Calculated properties

| Crystal | Space group | Case | Functional | Result | measured |
|---|---|---|---|---|---|
| perovskite barium zirconium sulfide | Pnma, no. 62 | - | r2SCAN+D4 | cell volume per atom 24.9 Å³/atom | - |
| Na2In2SiS6 | Cc | on the r2SCAN structure | CAM-B3LYP | calculated electronic band gap 6.20 eV | band gap 3.27 eV (monoclinic) |
| α-thorium dicarbide | C2/c, no. 15 | - | DFT (r2SCAN) | cell volume per atom 15.7 Å³/atom | volume 14.69 Å³/atom (diffraction) |
| α-Ti | P63/mmc | - | DFT-PBE | bulk modulus B 112 GPa | bulk modulus 108.4 GPa (α) |